Calculated properties

With PBE, we obtain for vacancy-ordered double perovskite Cs2GeCl6 in Fm-3m a lattice parameter a of 10.58 Å, a calculated density of 3.090 g/cm^3 and a mean nearest-neighbour distance of 2.653 Å. When Cs2GeCl6 (Fm-3m) is measured, a = 10.21 Å and the density is 3.45 g/cm³ ((NH4)2PtCl6 type, single crystal). Calculations on WMoCo6 in P-6m2 (at 2.5 GPa) with PBEsol yield a lattice parameter a of 5.026 Å, a c-axis lattice parameter of 4.024 Å, a calculated density of 11.95 g/cm^3, a mean nearest-neighbour distance of 2.454 Å, a shortest center-to-vertex distance in the W coordination polyhedron of 2.509 Å and a largest W–ligand distance in the first coordination shell of 2.513 Å. Calculations on Hf₃Zr₃Ti₂O₁₆ in #5 with PBE yield a lattice parameter a of 11.52 Å, a cell length b of 5.072 Å, a c-axis lattice parameter of 10.11 Å, a calculated density of 7.157 g/cm^3, a mean nearest-neighbour distance of 1.984 Å and an angle between the a and c axes of the conventional cell of 114.2 °. With PBE, we obtain for MgCoC in #180 a lattice parameter a of 4.897 Å and a c-axis lattice parameter of 8.946 Å.